Task: estimate the r2SCAN result for Sr2CuAg (P21/m).
Answer: B_0 30 GPa

Task: estimate the r2SCAN result for AuGaSc₂ (Fm3̄m, cubic).
Answer: ε_2^inter(0.5 eV) 38, ε_2^inter(0.75 eV) 14, ε_2^inter(1 eV) 18, ε_2^inter(1.25 eV) 14, ε_2^inter(1.5 eV) 12 and ε_2^inter(2 eV) 12

Task: estimate the r2SCAN+rVV10 result for Cl₄K₂Zn (Pnma, orthorhombic).
Answer: electron density-of-states effective mass 0.45 m0, N_c at 300 K 7.7e+18 cm^-3, CB1–CB2 separation 0.76 eV, m_h 1.6 m0, valence band DOS mass 3.0 m0 and valence-band effective DOS at 300 K 1.3e+20 cm^-3

Task: estimate the r2SCAN result for Cu₂O₄Zn (I4₁/a, tetragonal).
Answer: Cu 3d orbital occupancy per atom 9.0, occupied Cu 3d band centre relative to the VBM -3.21 eV, Zn 3d orbital occupancy per atom 9.9, occupied Zn 3d band centre relative to the VBM -5.40 eV, O 2p orbital occupancy per atom 5.1 and occupied O 2p band centre relative to the VBM -3.67 eV

Task: estimate the r2SCAN + SOC result for K3NbF8 (P63mc).
Answer: energy separation of the spin-split valence bands 0.00 meV and conduction-electron spin splitting 0.00 meV

Q: What does r2SCAN give for Cr₃Ge₂Mo₃ (Pmm2, orthorhombic)?
A: The partial DOS of Mo 4d states at E_F per eV and Mo atom is 0.62, the partial DOS of Cr 3d states at E_F per eV and Cr atom is 0.74, the partial DOS of Ge 4s states at E_F per eV and Ge atom is 0.019 and the partial DOS of Ge 4p states at E_F per eV and Ge atom is 0.13.

Task: estimate the r2SCAN+rVV10 result for K3Y2BiS6 (C2/m).
Answer: electron density-of-states effective mass 1.5 m0, N_c at 300 K 4.4e+19 cm^-3, CB1–CB2 separation 0.33 eV, m_h 1.7 m0, valence band DOS mass 7.3 m0 and valence-band effective DOS at 300 K 4.9e+20 cm^-3

Task: estimate the r2SCAN+rVV10 result for TlNpH2F8 (P-1).
Answer: Np-projected spin moment magnitude from a calculation with spin-orbit coupling 1.64 μB and net μ_spin (SOC) 1.90 μB per formula unit

Q: What does r2SCAN give for Fe₆Si₅Ti (Immm, orthorhombic)?
A: The E_form is -0.4 eV per atom.

Q: What does r2SCAN give for Li3CmSe3 (R-3)?
A: The Cm 6d PDOS per atom integrated over occupied states is 1.9, the Cm 5f PDOS per atom integrated over occupied states is 7.2, the occupied Cm 5f band center relative to the VBM is -2.41 eV, the Se 4p orbital occupancy per atom is 5.0 and the occupied Se 4p band centre relative to the VBM is -1.53 eV.

Task: estimate the r2SCAN result for IrN₆Na₃O₁₂ (R3̄m, rhombohedral).
Answer: volume 12 Å3/atom
Experimentally, IrN6Na3O12 (R-3m) has a volume of 12.34 Å³/atom (diffraction).

Q: What does r2SCAN give for SrPt3Zn2 (P6/mmm)?
A: The B_0 is 135 GPa.

Q: What does r2SCAN give for AlCaPd (Pbcm, orthorhombic)?
A: The Pd 4d orbital occupancy per atom is 9.5, the Pd 4d-band center vs. E_F (occupied states) is -3.55 eV, the Al 3p orbital occupancy per atom is 2.6 and the Al 3p-band center vs. E_F (occupied states) is -2.72 eV.

Task: estimate the r2SCAN result for La2PdPtGe4 (Amm2).
Answer: average interband contribution to Im(ε) in the 800–2500 nm range 31

Q: What does r2SCAN give for Al₂Au₂CaZn (P3̄m1, trigonal)?
A: The partial DOS of Ca 3d states at E_F per eV and Ca atom is 0.33, the partial DOS of Au 5d states at E_F per eV and Au atom is 0.061, the partial DOS of Zn 3d states at E_F per eV and Zn atom is 0.008 and the partial DOS of Al 3p states at E_F per eV and Al atom is 0.38.

Task: estimate the r2SCAN+U result for CrLiMo₂O₈ (P1̄, triclinic).
Answer: Mo–O nearest-neighbor distance 1.71 angstrom, Cr–O nearest-neighbor distance 1.96 angstrom and Li–O nearest-neighbor distance 1.97 angstrom

Task: estimate the r2SCAN result for CaCu₆In₆ (Immm, orthorhombic).
Answer: reflectivity at 450 nm 66 %, reflectivity at 550 nm 68 %, reflectivity at 633 nm 68 % and reflectivity at 650 nm 67 %

Task: estimate the r2SCAN+rVV10 result for Cs₂GeSe₃ (C2/m, monoclinic).
Answer: energy separation between the two highest valence bands 0.02 eV

Task: estimate the r2SCAN result for La₂O₆PuRb₂ (C2/m, monoclinic).
Answer: volume 21 Å3/atom

Q: What does r2SCAN give for Ca4Zn3 (R-3m)?
A: The volume is 28 Å3/atom.

Q: What does HSE06 give for CaCl₄NaRb (Imma, orthorhombic)?
A: The calculated bandgap is 6.1 eV.

Task: estimate the r2SCAN+U result for Ca2TaMoO6 (C2/m).
Answer: electron density-of-states effective mass 2.0 m0, N_c at 300 K 7e+19 cm^-3, energy separation to the next conduction band of the same spin 0.08 eV, m_h 4.2 m0, valence band DOS mass 6.2 m0 and valence-band effective DOS at 300 K 3.9e+20 cm^-3

Task: estimate the r2SCAN result for Ge₆Mn₆Sc (P6/mmm, hexagonal).
Answer: B_0 139 GPa

Q: What does r2SCAN+rVV10 give for C₁₂H₈Ag₂N₈O₆ (C2/c, monoclinic)?
A: The C–H nearest-neighbor distance is 1.08 angstrom, the O–N nearest-neighbor distance is 1.25 angstrom, the d_NN(N–N) is 1.32 angstrom, the C–N nearest-neighbor distance is 1.33 angstrom and the Ag–N nearest-neighbor distance is 2.22 angstrom.